ordered Ba0.5Ca0.5F2 in R-3m, biaxially strained by +2% in the (0001) plane / DFT-PBE / strain energy: 3.267 meV/atom / half-trace of the in-plane stress tensor (compression negative): 1.758 GPa
MnNb2O6 in P42/mnm, +1.6% uniaxial strain along [110] / DFT-PBEsol / average transverse strain: -0.225 %
ScBiAl2O6 in P-3m1 / DFT-r2SCAN / theoretical band gap Eg: 2.38 eV
ferroelectric LiNbO3 in R3c, 1.5 GPa / SevenNet-0+D3(BJ) (machine-learned potential) / lowest zone-centre optic mode frequency (negative when imaginary): 137.0 cm-1
ordered ScIn0.5Ga0.5Se3 in P-6m2 / TPSS / atomic volume: 26.1 A^3/atom
ordered W0.25Mo0.75S2 in Cm, uniaxial [001] strain of +1.5% / PBE+D3(BJ) / lowest zone-centre optic mode frequency (negative when imaginary): 34.70 cm-1 / relative permittivity εr (electronic contribution, averaged over directions): 12.88 / long-wavelength index of refraction (isotropic average): 3.588
GeSi7C7Sn in P3m1, uniaxial [0001] strain of -1% / DFT-PBEsol / average transverse strain: 0.229 %
NiAs2 in Fm-3m / DFT (LDA) / DOS within ~0.2 eV of EF: 0.301 states/eV per atom / Fermi-surface average of vF: 5.549 10⁵ m/s
Sr2HfPbO6 in P4/mmm / DFT-PBE / formation energy: -2.44 eV/atom
Hf2ZrTi2N5 in R-3m / MACE-MPA-0 (machine-learned potential) / atomic volume: 11.0 A^3/atom
GeLaYO4 in I4mm / DFT-PBE / formation energy: -2.62 eV/atom
Na2MnZnAs2 in P-4m2 / SevenNet-0 (machine-learned potential) / modulus of rigidity (Hill average): 12.24 GPa / Young's modulus (Voigt–Reuss–Hill average): 31.82 GPa / ω_max(Γ) of the simulation cell: 168.8 cm-1
Eu3GeO5 in R3m / PBE+U / length of lattice vector a: 7.648 Å / c-axis length: 27.17 Å
In3GaAs4 in Pmm2, +1% biaxial strain in the (001) plane / DFT-PBEsol / atomic volume: 27.0 A^3/atom
Ga3P2As in P-4m2 / PBE0@PBE / theoretical min. direct gap: 2.717 eV
ordered Mg0.5Zn0.5Se in P3m1, P3m1 site ordering, fraction of unlike pairs = 12% / PBE+D3 / theoretical band gap Eg: 2.00 eV
TaMo2ReS8 in P2/m, 4.5 GPa / rev-vdW-DF2 / DOS within ~0.4 eV of EF: 0.466 states/eV per atom
wurtzite CuH / DFT-PBE / atomic volume: 8.0 A^3/atom [observed: volume = 8.36 Å³/atom (diffraction)]
SiZrO4 in Pmmn / DFT (LDA) / conduction-band effective mass: 0.41 m_e
NaAuBr2 in R-3m / DFT-r2SCAN / conduction-band effective mass: 0.27 m_e
Na3Ag2Cl5 in C2/m, under uniaxial strain of +1.5% in the [001] direction, other dimensions fixed / PBE+D3 / theoretical band gap Eg: 2.47 eV
PbGe2Te3 in Immm / PET-OMat-S (machine-learned potential) / lowest zone-centre optic mode frequency (negative when imaginary): -96.76 cm-1
BaPbZr2O6 in P4/mmm / DFT-PBE / atomic volume: 15.0 A^3/atom
Cs2Pt in P63/mmc / DFT-PBEsol / incompressibility: 18 GPa
GeSSe in I212121 / MACE-MPA-0 (machine-learned potential) / modulus of rigidity (Hill average): 12.93 GPa / Young's modulus (Voigt–Reuss–Hill average): 32.17 GPa / VRH Poisson's ratio: 0.244 / polycrystalline longitudinal sound velocity: 3.180 km s⁻¹ / speed of sound (shear waves, polycrystal): 1.851 km s⁻¹ / Debye temperature (elastic): 203.9 K
CoZrN2Cl in F222 / vdW-DF-C09 / net spin moment: 0.00 μ_B/atom
ordered Si2.5Ge0.5N4 in Pm, biaxially strained by -3% in the (001) plane / DFT-PBE (remark: doubtful) / orientationally averaged effective hole mass (harmonic average): 1.409 m_e
LuS in F-43m / PBE+D3 / atomic volume: 26.0 A^3/atom [observed: LuS (Fm-3m): volume = 19.21 Å³/atom (diffraction)]
Sc2In in P63/mmc, biaxially strained by -0.5% in the (11-20) plane / DFT-PBEsol / DOS within ~0.2 eV of EF: 1.342 states/eV per atom / strain energy: 0.469 meV/atom / half-trace of the in-plane stress tensor (compression negative): -0.688 GPa
Mn3AlC in Pm-3m / DFT-PBE / atomic volume: 11.1 A^3/atom
ordered Al0.5In0.5GaO3 in R3 / LDA (VWN) (remark: doubtful) / orientationally averaged effective hole mass (harmonic average): 1.580 m_e
InGa4AlN6 in P3m1 / MACE-MPA-0 (machine-learned potential) (remark: without LO-TO splitting) / top zone-centre optical mode: 710 cm-1